{"compound": "alpha-quartz silicon(IV) oxide", "system": "at 6 GPa", "method": "r²SCAN", "remark": "without LO-TO splitting", "maximum zone-center phonon frequency (no LO-TO splitting) [cm^-1]": 1155, "experiment": "SiO2 (P3221) at ambient pressure: highest zone-centre phonon = 1157 cm⁻¹ (1.5 K, infrared reflectivity fit)"}
{"compound": "Mo3ReS8", "space_group": "P-6m2", "method": "PBE+D3(BJ)", "heat of formation [eV per atom]": -0.86}